Task: estimate the DFT-PBE result for the (110) surface of ZrSiO4 [I41/amd] (4.7 Å film).
Answer: ionization energy 7.73 eV

Task: estimate the PW91 result for the (100) facet of Mg$_2$CaSn$_2$S$_5$ [#139] (film 8.0 angstroms in thickness).
Answer: ionization energy 4.55 eV

Task: estimate the DFT-PBEsol result for the (100) facet of HfSiO$_4$ (hafnium(IV) silicate) [#31] (film 7.5 angstroms in thickness).
Answer: ionization energy 6.21 eV

Task: estimate the HSEsol result for a sheet of BaBi2O4.
Answer: ionization energy 5.70 eV

Q: What does DFT-PBE give for the (110) facet of Ba$_2$PtH$_6$ [#64] (film 10.9 angstroms in thickness)?
A: The ionization energy is 3.69 eV.

Task: estimate the PBE0@PBE result for the (100) facet of Na$_4$ZrCO$_6$ [#5] (film 4.7 angstroms in thickness).
Answer: ionization energy 5.78 eV

Q: What does DFT (LDA) give for the (11-20) facet of GaAlN$_2$ [#156] (film 4.8 angstroms in thickness)?
A: The ionization energy is 5.77 eV.

Task: estimate the HSE06@PBE result for the (11-20) surface of LaAgF4 [R-3m] (6.2 Å film).
Answer: ionization energy 7.08 eV

Task: estimate the vdW-DF-cx result for the (010) facet of Al$_3$InN$_4$ [#8] (film 8.0 angstroms in thickness).
Answer: ionization energy 5.38 eV

Task: estimate the DFT-PBEsol result for the (11-20) facet of Hg$_2$SeTe [#156] (film 8.8 angstroms in thickness).
Answer: ionization energy 5.15 eV

Q: What does DFT-PBE give for the (11-20) facet of MgZnO$_2$ [#156] (film 9.8 angstroms in thickness)?
A: The ionization energy is 5.72 eV.

Task: estimate the DFT-r2SCAN result for the (10-10) facet of SiGe [#166] (d$_{slab}$ = 6.9 Å, hydrogen termination).
Answer: ionization energy 5.03 eV

Q: What does revPBE give for the (110) facet of zinc-blende gallium monophosphide (film 5.8 angstroms in thickness)?
A: The ionization energy is 5.23 eV.
As measured, it has an ionisation energy of 6.01 eV ((110) face).

Q: What does DFT-PBEsol give for a sheet of MgI2?
A: The ionization energy is 6.39 eV.

Task: estimate the PBE+D3(BJ) result for a slab model of the (110) surface of InAs (indium monoarsenide) (thickness ≈ 9 Å).
Answer: ionization energy 4.88 eV

Q: What does PBE0@PBE give for an atomically thin sheet of delta-gallium monoselenide [#186] (number of layers: 1)?
A: The ionization energy is 6.67 eV.
Measurements on GaSe (P-6m2) find an ionisation energy of 5.4 eV (ultraviolet photoemission in ultrahigh vacuum).

Task: estimate the HSE06@PBE result for an atomically thin sheet of WMoO$_6$ [#6] (number of layers: 1) (remark: doubtful).
Answer: ionization energy 9.85 eV

Q: What does DFT-PBE give for the (010) surface of AgCuGeSe3 [Cm] (8.2 Å film)?
A: The ionization energy is 5.21 eV.

Task: estimate the revPBE+D3(BJ) result for the (010) facet of RbBSe$_3$ [#14] (film 6.1 angstroms in thickness).
Answer: ionization energy 3.65 eV

Q: What does HSE06@PBE give for the (100) surface of HfO2 [Pca21] (5.2 Å film)?
A: The ionization energy is 8.66 eV.

Q: What does SCAN give for an atomically thin sheet of Sn$_2$S$_3$Se?
A: The ionization energy is 6.58 eV.

Q: What does WC give for the (010) facet of baddeleyite (zirconium(IV) oxide) (film 10.4 angstroms in thickness)?
A: The ionization energy is 3.32 eV.

Task: estimate the DFT-PBEsol result for the (111) facet of dicesium tin hexaiodide double perovskite (film 20.0 angstroms in thickness).
Answer: ionization energy 5.62 eV
Measurements on Cs2SnI6 (Fm-3m) find an ionisation energy of 5.94 eV (powder, 300 K, UPS).

Task: estimate the DFT (LDA) result for the (110) facet of chalcopyrite zinc germanium diphosphide [#122] (film 3.9 angstroms in thickness).
Answer: ionization energy 5.88 eV